Computed values

* tetragonal aluminum orthotantalate (P4̄m2, tetragonal), at 3 GPa: PBEsol volume 9.6 Å³ per atom [observed: AlTaO4 (C2/m) at ambient pressure: volume = 11.73 Å³/atom (diffraction)]
* MnGa2Ge (P42/mnm): PBE volume 16.6 Å³ per atom
* 8H-carborundum (P6₃mc, hexagonal), +2% biaxial strain in the (0001) plane: PBEsol volume 10.7 Å³ per atom [observed: unstrained SiC (8-layer polytype, P63mc): volume = 10.34 Å³/atom (diffraction)]
* LaAl2ScO6 (P3m1): PBE volume 11.5 Å³ per atom
* monoclinic ZnVAsO₆ (Cm, monoclinic): vdW-DF volume 13.2 Å³ per atom
* cubic carbon (Fd3̄m, cubic): PBE volume 5.7 Å³ per atom [observed: volume = 5.67 Å³/atom (323 K, diffraction)]
* tetragonal manganous oxide (I4̄m2, tetragonal): PBE volume 12.7 Å³ per atom [observed: MnO (Fm-3m): volume = 11.02 Å³/atom (diffraction)]
* VO2 (Fm-3m): PBE volume 8.9 Å³ per atom [observed: VO2 (P21/c): volume = 9.79 Å³/atom (diffraction)]